Compound  Symmetry  Case  Method  Remark  Result  measured
Cd3ZnTe4  R3m  -  DFT-PBEsol  without LO-TO splitting  highest optical phonon frequency at Γ 182 1/cm  -
LiTlZrF6  P312  -  DFT-PBEsol  -  computed band gap E_g 5.44 eV  -
Mg2CuAgSb2  P-4m2  -  DFT (r2SCAN)  -  volume 21.3 Å³ per atom  -
vacancy-ordered double perovskite cesium hafnium iodide  -  -  DFT (r2SCAN)  without LO-TO splitting  highest optical phonon frequency at Γ 150 1/cm  -
LaPd2B2C  I4/mmm  -  DFT (r2SCAN)  -  phonon contribution to the basal-plane electrical resistivity at 300 K 20.29 μΩ-cm; phonon-limited resistivity along the c axis at 300 K 28.00 μΩ-cm; λ 0.482; electron mean free path λ (300 K) 6.847 nm  -
Sc2InAl2N5  I4mm  -  DFT-PBEsol  -  frequency of the lowest Γ-point optical mode (negative values denote imaginary frequencies) 90.24 1/cm  -
NbCuSe2  P63mc  -  hybrid DFT (HSE06)  doubtful  computed band gap E_g 0.30 eV  -
In2LuAlSe6  R3  -  MACE-MPA-0+D3(BJ) (machine-learned potential)  -  elastic stiffness c44 21.18 GPa; highest Γ-point phonon frequency of the simulation cell 264.1 1/cm; Poisson's ratio (Hill) 0.350; speed of sound (longitudinal, polycrystalline) 3.841 km s⁻¹; v_t (polycrystal) 1.846 km s⁻¹; elastic Debye temperature θ_D 213.9 K  -
wurtzite cadmium selenide  -  -  DFT-PBEsol  -  frequency of the lowest Γ-point optical mode (negative values denote imaginary frequencies) 31.08 1/cm  -
Hg3NBr3  Pm  -  PET-OMat-S (machine-learned potential)  -  volume 29.0 Å³ per atom  -
Pb2GeSe2Te  P3m1  -  hybrid DFT (HSE06)  -  computed minimum direct band gap 0.991 eV  -
BeMgSn2As4  I-4  -  DFT (r2SCAN)  -  frequency of the lowest Γ-point optical mode (negative values denote imaginary frequencies) 74.11 1/cm  -
Li2AcAlTe3S  Cm  -  mBJ  -  electron effective mass m* 0.60 mₑ  -
SrVNO2  P4mm  -  DFT (r2SCAN)  -  ρ 4.902 g/cm³; mean nearest-neighbour (NN) spacing 1.931 Å; lattice parameter a 3.731 Å; c lattice constant 4.491 Å; avg. NN distance at the V site (5 neighbors) 1.860 Å  -
MgAg2SnSe4  I-42m  -  CAM-B3LYP  -  volume 27.9 Å³ per atom  -
Pd6In3Ti2Ga  Cmmm  -  DFT (r2SCAN)  -  electronic density of states near the Fermi level (within about 0.4 eV) 0.458 states/eV per atom  -
Rh2Ni2MgIn3  Fmmm  -  DFT (r2SCAN)  -  mean nearest-neighbour (NN) distance of indium for a coordination number of 8 2.721 Å  -
sulfur dioxide  P212121  -  DFT (LDA)  -  volume 14.5 Å³ per atom  SO2 (Aea2): volume 18.45 Å³/atom (143 K, diffraction)
In3GaP2As2  Amm2  +2.25% [100]/[010] shear strain  GW (G0W0 from HSE06)  -  computed minimum direct band gap 0.943 eV  -
BaSr2Mg2O5  C2/m  -  hybrid DFT (HSE06)  -  frequency of the lowest Γ-point optical mode (negative values denote imaginary frequencies) -156.4 1/cm  -
Pb4HgZnTe6  P3m1  -  PBEsol+D3  -  electron effective mass m* 0.12 mₑ  -
GeBi2Se4  R-3m  at 1.5 GPa  rVV10  -  volume 27.3 Å³ per atom  -
CaZn2GaSi  I-4m2  -  DFT-PBEsol  -  volume 17.9 Å³ per atom  -
LiFeF4  Cmmm  -  LDA+U  -  computed band gap E_g 2.81 eV  -
Ac2Lu2Te5S  Cm  -  DFT-PBEsol  -  volume 31.4 Å³ per atom  -
SrHfIrAl  F-43m  -  PET-OMat-S (machine-learned potential)  without LO-TO splitting  highest optical phonon frequency at Γ 265 1/cm  -
NiAu  P4/nmm  -  HSEsol  doubtful: the cell isn't fully relaxed; without LO-TO splitting  highest optical phonon frequency at Γ 246 1/cm  -
chalcopyrite zinc tin phosphide  -  uniaxially strained by +3% along [110]  PET-OMat-S (machine-learned potential)  -  E(ε) − E(0) 6.199 meV per atom; uniaxial stress (+ tensile, − compressive) 2.822 GPa  -
YTeF  P63mc  -  DFT (r2SCAN)  -  ε(0) 14.4  -
w-boron nitride  -  uniaxially strained by -3% along [11-20]  DFT (r2SCAN)  without LO-TO splitting  highest optical phonon frequency at Γ 1161 1/cm  unstrained BN (hexagonal, P63/mmc): highest zone-centre phonon 1370 cm⁻¹ (Lorentz oscillator parameters from literature infrared data)
Cu2Ga2Te3Se  C2  -  SCAN+rVV10  doubtful: it includes the strain energy of another functional's geometry  ΔH_f -0.31 eV/atom  -
Pb2MgI6  P-31m  -  GW (G0W0 from r2SCAN)  -  computed band gap E_g 3.80 eV  -